Simulation summary

GGA-PBEsol gives PdAl5 (I4/mcm) a mean atomic volume of 16.7 Å³/atom. WC predicts that MgAgZn2Se4 (I-42m, #121) has a mean atomic volume of 23.9 Å³/atom. PET-OMat-S (machine-learned potential) gives Cu2CdSnS2Se2 (C2, #5) a mean atomic volume of 23.4 Å³/atom. r2SCAN+D3(BJ) predicts that CdHg3ZnS5 (R3m, #160) has a mean atomic volume of 24.2 Å³/atom. PET-OMat-S (machine-learned potential) gives CdAlAsSe (R3m, #160) (-3% biaxial strain in the (0001) plane) a mean atomic volume of 25.1 Å³/atom. PET-MAD-S 1.6 (machine-learned potential) gives OsRuP4 (P2/m) a mean atomic volume of 14.7 Å³/atom. mBEEF predicts that LaPt2Al (R-3m) has a mean atomic volume of 20.5 Å³/atom. r²SCAN predicts that K2HgSnSe4 (I-42m) (at 1 GPa) has a mean atomic volume of 27.9 Å³/atom. Experimentally, K2HgSnSe4 (I-42m) at ambient pressure has a volume of 28.27 Å³/atom (diffraction). LDA predicts that V8Pd (I4/mmm) (at 4.5 GPa) has a mean atomic volume of 12.5 Å³/atom. r²SCAN predicts that ScZr3N4 (Pm-3m, #221) has a mean atomic volume of 11.9 Å³/atom. HSE gives Pb2CdSnSe4 (R3m, #160) a mean atomic volume of 27.2 Å³/atom. GGA-PBEsol gives AuYO2 (P63/mmc, #194) a mean atomic volume of 13.9 Å³/atom.